Computed values

At the HSE03 level, ordered SnSe0.5Te1.5 [P3m1] shows a theoretical bandgap of 0.00 eV.
At the HSE06@PBE level, a 2D sheet of ordered In0.75Ga0.25Se (strained +1% along both in-plane axes) shows a theoretical bandgap of 2.25 eV.
Experiment gives TiO2 (C2/m) a band gap of 3.0 eV (TiO2 (B), n-type). According to PBEsol, O2Ti(B) [C2/m] has a theoretical bandgap of 2.72 eV.
At the PBE level, Ru5Si3 [Pbam] (uniaxial strain ∥ [001]: +1.2%) shows a theoretical bandgap of 0.00 eV.
According to HSE06, PbSSeSn [P-6m2] (pressure: 0.5 GPa) has a theoretical bandgap of 0.48 eV.
According to r2SCAN, a 2D sheet of ordered WTe1.5S0.5 (strained -1.5% along both in-plane axes) has a theoretical bandgap of 1.41 eV.
According to HSE06, ordered Si0.5Sn0.5 [P6_3mc] has a theoretical bandgap of 0.69 eV.
Measurements on unstrained AlNi (CsCl structure, Pm-3m) find a band gap of 0 eV (metallic, no gap). According to PBEsol, beta-AlNi (constrained to the RuAl lattice) has a theoretical bandgap of 0.00 eV.
At the TPSS level, Mo7CrN8 [P3m1] (+3.6% biaxial strain in the (0001) plane) shows a theoretical bandgap of 0.00 eV.
At the r²SCANh level, IPbSbSr [R3m] shows a theoretical bandgap of 1.83 eV.
Measurements on CdH2O2 (P-3m1) find a band gap of 4.45 eV (nanostructure, 40 nm, optical absorption). At the LDA level, CdH2O2 [P-3m1] (uniaxial strain ∥ [11-20]: +4.5%) shows a theoretical bandgap of 1.44 eV.
According to PBEsol, CrO12TeW2 [Pmmm] (constrained to the W2TeMoO12 lattice) (remark: doubtful) has a theoretical bandgap of 0.00 eV.